First-principles data

At the PBE+D3 level, the (100) facet of low cristobalite (SiO2) (7.6 Å thin film) (remark: doubtful: it includes the strain energy of another functional's geometry) shows a surface energy γ of 0.6 J/m^2. In experiments on SiO2 (amorphous, fused silica), the mean surface energy is 0.3 J/m² (approximate, solid-vapour). According to PBE+D3(BJ), a two-dimensional (2D) nanosheet of Sn2HfS4Se2 in Cm (2 layers thick) (remark: doubtful) has an electron affinity of 5.8 eV. According to GGA-PBEsol, the (110) facet of Ru2VY in P4/mmm (8.7 Å thin film) has a DOS near E_F (about ±0.2 eV) of 0.927 states/eV per atom. According to LDA, InAlO3 in Cm has a calculated E_gap of 2.0 eV. At the r²SCAN level, In2Au in Fm-3m shows a DOS near E_F (about ±0.2 eV) of 0.333 states/eV per atom and a ⟨v_F⟩ of 11.98 10⁵ m/s. At the HSE03 level, the (101) surface of TlSe in I4/mcm (5.2 Å film) (remark: doubtful: the cells may differ in a second way, such as a distortion that only some of them made, so their differences needn't come from the stated change) shows an electron affinity of 3.8 eV. At the WC level, the (010) facet of NbTaP2 in Pc (9.4 Å thin film) (remark: doubtful: it includes the strain energy of another functional's geometry) shows a surface energy γ of 2.6 J/m^2. At the GGA-PBE level, Ru in Fm-3m shows a V/N of 14 Å^3/atom. In experiments on Ru (P63/mmc), the volume is 13.55 Å³/atom (diffraction).